First-principles data

Formula, Symmetry, Case, Functional, Remark, Result, experimental value
α-SnO, P4/nmm, -, vdW-DF-cx, -, ΔE_f -1.36 eV atom⁻¹, formation enthalpy = -1.5 eV/atom (298 K)
CuN3, I41/a, -, r²SCAN-L, -, ΔE_f 0.60 eV atom⁻¹, formation enthalpy = 279.07 kJ/mol
Ca3Cr2Si3O12, Ia-3d, -, PBE+U, in its own antiferromagnetic order, net magnetic moment μ 0.00 Bohr magnetons per atom, -
cubic Laves phase HoPt2, -, -, LDA, -, lattice constant a 7.509 Å, a = 7.586 Å (diffraction)
NaMgF3 (sodium magnesium fluoride), No. 62, -, vdW-DF3-opt2, -, elastic stiffness coefficient c33 120 GPa; elastic stiffness coefficient c44 39.5 GPa; elastic stiffness coefficient c66 45.0 GPa, -
intermetallic Rh2VSn, No. 139, -, LDA, -, lattice constant a 3.977 Å; c 7.303 Å, "a = 4.062, c = 7.291 Å (tetragonally distorted Heusler)"
BeAl2O4 (beryllium aluminum oxide), No. 62, -, HSE, -, electronic contribution to the dielectric constant 2.97, -
filled skutterudite EuOs4Sb12, -, -, r²SCAN+D3, -, ΔE_f -0.23 eV atom⁻¹, -
Ni2MnIn, Fm-3m, -, MS2, -, ΔE_f -0.12 eV atom⁻¹, "formation enthalpy = -97.99 kJ/mol (298 K, direct reaction calorimetry)"
alpha-Ti, -, -, PBE+D3, -, effective isotropic shear modulus μ 49.5 GPa; E (polycrystalline average) 131 GPa; isotropic Poisson's ratio 0.320; elastic stiffness coefficient c11 190 GPa; elastic stiffness coefficient c12 88.7 GPa; elastic stiffness coefficient c13 82.3 GPa, "shear modulus = 44 GPa (α (hcp), 293 K), Young's modulus = 116 GPa (α, hcp, annealed), Poisson's ratio = 0.32 (commercially pure), C11 = 162.4 GPa (α, hexagonal close-packed, single crystal, 298 K, adiabatic), C12 = 92 GPa (α, hexagonal close-packed, single crystal, 298 K, adiabatic), C13 = 66 GPa (α (hcp), single crystal, 298 K)"
trippkeite CuAs2O4, -, -, optB88-vdW, -, net magnetic moment μ 0.14 Bohr magnetons per atom, "net moment = 0.15 μB/atom (at 1.85 K, by SQUID magnetometry, on randomly oriented crystals)"
Eu2O2(SO4), No. 15, -, vdW-DF-cx, -, ΔE_f -2.49 eV atom⁻¹, -
C14 Laves phase NbFe2, P63/mmc, -, revPBE, -, lattice constant a 4.822 Å; c 7.961 Å, "a = 4.83, c = 7.88 Å (C14 (MgZn2 type))"
CsB3O5, No. 19, -, BEEF-vdW, -, lattice constant a 6.174 Å; length of lattice vector b 8.609 Å; c 9.848 Å, "a = 6.18, b = 8.48, c = 9.17 Å (diffraction, on the paper's own axes)"
monoclinic HfO2, No. 14, at the r2SCAN geometry, B3LYP, -, theoretical E_g 6.00 eV, band gap = 5.7 eV (monoclinic)
intermetallic TmAu2, No. 139, -, GGA-PBE, -, ΔE_f -0.90 eV atom⁻¹, -